First-principles data

| formula | space group | case | experiment | functional | remark | formation energy [eV per atom] |
|---|---|---|---|---|---|---|
| ordered Zr0.5Ti0.5O2 | C2/m, No. 12 | - | ZrTiO4 (orthorhombic alpha-PbO2 type, disordered, Pbcn): formation enthalpy = -2015 kJ/mol (powder, 298 K, oxide-melt solution calorimetry with tabulated oxide enthalpies) | DFT (PBE) | doubtful: it includes the strain energy of another functional's geometry | -3.20 |
| In8AlGaSb10 | Cm, No. 8 | - | - | r2SCAN+D4 | doubtful: it includes the strain energy of another functional's geometry | -0.21 |
| LiNaAg2O2 | C2/c, No. 15 | - | - | DFT (PBEsol) | doubtful: it includes the strain energy of another functional's geometry | -0.86 |
| WSSe | R3m, No. 160 | - | - | DFT-LDA | - | -0.80 |
| AgCu5Sn2 | Pmm2, No. 25 | - | - | DFT-LDA | doubtful: it includes the strain energy of another functional's geometry | 0.05 |
| CoNi2Si6 | Immm, No. 71 | - | - | DFT (r2SCAN) | doubtful: it includes the strain energy of another functional's geometry | -0.42 |
| In3Ga2P3As2 | Cm, No. 8 | - | - | DFT (r2SCAN) | doubtful: it includes the strain energy of another functional's geometry | -0.40 |
| GaP | - | - | formation enthalpy = -24.4 kcal/mol (sphalerite, 298 K, dissociation pressure) | DFT (PBE) | - | -0.41 |
| Rb2FCl | P4/mbm, No. 127 | - | - | DFT (PBEsol) | doubtful: it includes the strain energy of another functional's geometry | -2.26 |
| ScIn3O6 | R3, No. 146 | - | - | DFT-LDA | doubtful: it includes the strain energy of another functional's geometry | -2.31 |
| TiAlGa2O6 | R3, No. 146 | - | - | WC | doubtful: it includes the strain energy of another functional's geometry | -2.38 |
| GeSb2Te4 | R3m | sheet, 1 layer | - | DFT-LDA | doubtful: it includes the strain energy of another functional's geometry | -0.01 |
| Ag2As2S3Se3 | Cm, No. 8 | - | - | DFT (PBE) | - | 0.01 |
| CuSn4 | Ccce, No. 68 | - | - | DFT (PBEsol) | - | -0.03 |
| Ni2Cu2Al3 | C2/m, No. 12 | - | - | DFT-LDA | doubtful: it includes the strain energy of another functional's geometry | -0.35 |
| ordered SnSe0.25S0.75 | Pm-3m, No. 221 | - | - | DFT (r2SCAN) | doubtful: it includes the strain energy of another functional's geometry | -0.38 |
| Y4Sc2AlInN8 | P1 | - | - | rev-vdW-DF2 | doubtful: it includes the strain energy of another functional's geometry | -1.55 |
| SnIn2GeO6 | R3, No. 146 | - | - | DFT (PBE) | - | -1.34 |
| Mg4SnSi3N8 | R3m, No. 160 | - | - | PET-OMAD-S (machine-learned potential) | - | -0.78 |
| ordered Sn0.25Si0.75 | Fmm2, No. 42 | - | - | rSCAN | doubtful: it includes the strain energy of another functional's geometry | 0.22 |
| MgCo2O4 | Cmcm, No. 63 | - | - | r2SCAN+rVV10 | - | -1.77 |
| Ti3VC2N2 | R3m, No. 160 | - | - | PET-OMAD-S (machine-learned potential) | - | -1.33 |
| MoP | P-6m2 | - | - | DFT (PBEsol) | doubtful: it includes the strain energy of another functional's geometry | -0.75 |
| NaScSTe | R3m, No. 160 | - | - | DFT (PBEsol) | - | -1.52 |
| hexagonal GaTe | - | freestanding sheet, 1 ML | - | PBE+D3(BJ) | - | -0.24 |
| orthorhombic PdSn | - | - | - | PET-MAD-S 1.6 (machine-learned potential) | - | -0.50 |
| ZrNbC2 | R-3m, No. 166 | - | - | DFT (PBE) | doubtful: it includes the strain energy of another functional's geometry | -0.78 |
| hexagonal Gd2O3 | - | - | Gd2O3 (Ia-3): formation enthalpy = -1819.6 kJ/mol (298.15 K) | DFT (PBEsol) | - | -3.56 |
| brucite MgH2O2 | P-3m1, No. 164 | freestanding sheet, 1 ML | - | MACE-MPA-0+D3(BJ) (machine-learned potential) | - | -1.90 |
| wurtzite MgSe | - | - | MgSe (phase not stated): formation enthalpy = -65.2 kcal/mol (298 K) | DFT (r2SCAN) | doubtful: it includes the strain energy of another functional's geometry | -1.48 |
| MoSi2-type Au2Al | I4/mmm | - | Au2Al (γ): formation enthalpy = -104.7 kJ/mol | DFT-LDA | - | -0.38 |
| Mn3Ir | P63/mmc | - | - | DFT (PBEsol) | - | -0.20 |